When ScAlO3 (scandium aluminate) in P2_1/m is calculated with LDA, the V/N is 11.5 Å^3/atom. Experimentally, ScAlO3 (Pnma) has a volume of 9.30 Å³/atom (293 K, diffraction).

We ran PBEsol on VB2 (vanadium diboride) in R-3m (remark: without LO-TO splitting) and found that its highest Γ-point phonon frequency is 1007 1/cm.

When InGa2AlAs4 in P-4m2 is calculated with r2SCAN, the V/N is 24.2 Å^3/atom.

We ran LDA on Cd2HgS2Te in Imm2 ((010) plane strained biaxially by +3%, remaining dimensions unchanged) and found that its lowest optical-branch frequency at the BZ center (negative for an imaginary mode) is 33.81 1/cm.